Computed values

Al4N3P (Pm, No. 6), antimony at the phosphorus position, 1 in every 4 substituted
functional: HSE06
calculated widest gap near the Fermi level: 0.935 eV
calculated gap between filled and empty levels: 0.604 eV

CuAu-type copper indium disulfide, bismuth at the sulfur position, 1 in every 16 substituted
functional: MS0
net spin moment of the cell: 0.901 μB
largest spin moment on one atom: 0.171 μB

Sn5S2Se8 (C2/m), sheet, 2 layers
functional: r2SCAN+D3(BJ)
hole mass (harmonic mean over directions): 0.364 m_e

fergusonite yttrium orthotantalate (C2/c, No. 15), tin at the yttrium position, 1 in every 4 substituted
functional: mBJ
calculated widest gap near the Fermi level: 2.565 eV
calculated gap between filled and empty levels: 0.462 eV
experimental value: undoped YTaO4 (C2/c): band gap = 5.0 eV (transmittance)

ordered HgAl1.5Ga0.5Se2 (Cm, No. 8)
functional: r2SCAN
mean electronic relative permittivity: 6.227
long-wavelength refractive index (mean over directions): 2.495

Co2FeZr (C2/m, No. 12), neutral vacant zirconium site (20-fold site), 36 atoms per supercell, pure elements as reference
functional: PBEsol
remark: doubtful: it relaxed to a cell whose proportions differ from the given one's by over 8%
formation energy: 4.30 eV

h-Al2Ti, platinum at the aluminum position (site 1 of 3), 1 in every 24 substituted
functional: optPBE-vdW
remark: doubtful: it includes the strain energy of another functional's geometry
substitution energy: -1.35 eV

AgGa2LiS4 (I-42m, No. 121), germanium at the gallium position, 1 in every 8 substituted
functional: HSE06
remark: doubtful
net spin moment of the cell: 0.500 μB
largest spin moment on one atom: 0.108 μB